Computed values

cubic BN by WC -> calculated minimum direct energy gap 8.845 eV [lab value: BN (hexagonal (layered), P63/mmc): smallest direct gap = 6.42 eV (film, 300 K, photocurrent excitation spectroscopy)]
orthorhombic HfSnS$_4$(110) slab (space group Imma), t$_{film}$ = 5.1 Å by HSE06@PBE -> calculated minimum direct energy gap 2.215 eV